| Formula | Symmetry | Case | Theory | Remark | Result | measured |
|---|---|---|---|---|---|---|
| TlYTe₂ | R3̄m, no. 166 | temperature: 300 | Boltzmann equation in r2SCAN | - | avg. lattice thermal conductivity (LTC) at 300 K with the r2SCAN meta-GGA 1.05 W m-1 K-1; lowest directional κL at 300 K (r2SCAN, phonon BTE) 0.90 W m-1 K-1; ratio of κL in the most conductive direction to that in the least conductive at 300 K (Boltzmann transport, r²SCAN) 1.26; mean relative phonon linewidth at 300 K (BTE, r2SCAN) 3.62 %; coherence fraction κC/(κP + κC) at 300 K from r2SCAN BTE calculations 6.45 % | - |
| CuAlSeS | I2₁2₁2₁, no. 24 | - | r²SCAN | - | ρ_calc 4.20 g cm⁻³; decomposition energy ΔEd (compound minus competing phases) 9 meV per atom; energy of cohesion 4.10 eV per atom | - |
| ScB₄ | P4/mbm, no. 127 | start: r²SCAN | G₀W₀@r2SCAN | - | G0W0 quasiparticle lifetime of electrons 2 eV above the Fermi level 8.2 fs; G0W0 electron inelastic mean free path at 2 eV 2.1 nm; G0W0 hole lifetime at 2 eV 16.9 fs; G0W0 hole inelastic mean free path at 2 eV 5.8 nm; G0W0 electron inelastic mean free path at 5 eV 0.5 nm | - |
| TiAl₄C₄ | P3̄m1, no. 164 | - | r²SCAN | - | magnetization M 0.00 μB per atom | - |
| YMgIn₃SnN₆ | P3, no. 143 | - | r²SCAN | - | volume per atom 15.4 Å³ per atom | - |
| CuGa3P2Se2 | P-4m2 | - | r²SCAN | - | ρ_calc 4.87 g cm⁻³; decomposition energy ΔEd (compound minus competing phases) 8 meV per atom; energy of cohesion 3.57 eV per atom | - |
| WNi₄ | I4/m, no. 87 | compare: elements | RPBE | - | volume V from the Hammer–Hansen–Nørskov functional (RPBE) 12.00 Å³ per atom; energy of formation E_f at the RPBE level -0.097 eV per atom | volume 11.67 Å³/atom (diffraction) |
| Ba₂LaGaTe₃Se₂ | Ima2, no. 46 | (100)-oriented surface | r²SCAN | perhaps lowered by a distortion | surface energy σ 0.43 J/m² | - |
| Tb₂InGe₂ | P4/mbm, no. 127 | (310)-oriented surface | r²SCAN | - | surface energy σ 0.91 J/m² | - |
| copper tantalum telluride (Cu₃TaTe₄) | Fmm2, no. 42 | - | r²SCAN | - | shear modulus of elasticity 22 GPa; elastic modulus 55 GPa | - |
| Li₇N₂H | R3̄m, no. 166 | - | r2SCAN+rVV10 | - | E_form -0.43 eV per atom | - |
| AlSiCN | P3m1 | temperature: 300, grain: 20 | Boltzmann equation in r2SCAN+rVV10 | - | BTE-calculated mean phonon thermal conductivity κph at 300 K using the r²SCAN functional 296.59 W m-1 K-1; lowest directional κL at 300 K (r2SCAN, phonon BTE) 231.67 W m-1 K-1; ratio of κL in the most conductive direction to that in the least conductive at 300 K (Boltzmann transport, r²SCAN) 1.42; mean relative phonon linewidth at 300 K (BTE, r2SCAN) 0.18 %; coherence fraction κC/(κP + κC) at 300 K from r2SCAN BTE calculations 0.02 %; average κ_lat (r2SCAN+vdW, 300 K, grain size 20 nm) 30.0 W m-1 K-1 | - |
| SrCaAlGeO6 | F-43m | (100) surface | r2SCAN+rVV10 | - | surface energy σ 1.47 J/m² | - |
| Ba₂MgB₆O₁₂ | R3̄, no. 148 | - | HSE06 | - | calculated lowest direct bandgap 7.41 eV; calculated Eg (with SOC) 7.08 eV; ρ_calc 3.78 g cm⁻³; decomposition energy ΔEd (compound minus competing phases) 9 meV per atom | optical gap 6.97 eV (single crystal, UV transmission cut-off) |
| Si₂CS₂ | I4̄m2, no. 119 | - | HSE06+D3 | - | magnetization M 0.00 μB per atom | - |
| Bi₂Sb₂C₃H₆Te₅Cl₂ | P1, no. 1 | - | r²SCAN | - | E_form -0.31 eV per atom | - |